First-principles data

PBEsol+DMFT run on Pt2PdFe4Mn in Pmmm finished: calculated Eg = 0.00 eV
GW (G₀W₀@r2SCAN) run on C22H10Cl4N2 in P-1 finished: calculated Eg = 3.38 eV
rVV10 run on C13H10N4O5 in C2 finished: cell volume per atom = 9.6 Å³/atom [measured: volume 9.89 Å³/atom (120 K, diffraction)]
r2SCAN run on PdPt2La3Mg3 in P-62m, (0001) plane strained biaxially by +1%, remaining dimensions unchanged finished: electronic density of states near the Fermi level (within about 0.2 eV) = 0.733 states/eV per atom, E(ε) − E(0) = 2.159 meV atom⁻¹, avg. in-plane stress (+ = tension) = 1.394 GPa
SevenNet-l3i5 (machine-learned potential) run on LiOH in R3m finished: bulk modulus B0 = 46 GPa [measured: LiOH (P4/nmm): bulk modulus 11.4 GPa (neutron powder diffraction)]
r2SCAN+rVV10 run on Al2Rh4FeIn in P4/mmm (remark: not the ground state) finished: cell volume per atom = 14.0 Å³/atom
BEEF-vdW run on Al5W2Ti in P4/mmm, ε_[110] = -0.5%, uniaxial finished: electronic density of states near the Fermi level (within about 0.2 eV) = 0.610 states/eV per atom, E(ε) − E(0) = 0.291 meV atom⁻¹, uniaxial stress (+ tensile, − compressive) = -1.267 GPa
HSEsol run on InAg2Gd2 in P4/mbm, with the lattice vectors of Gd2Ni2In finished: magnetic moment = 3.00 Bohr magnetons per atom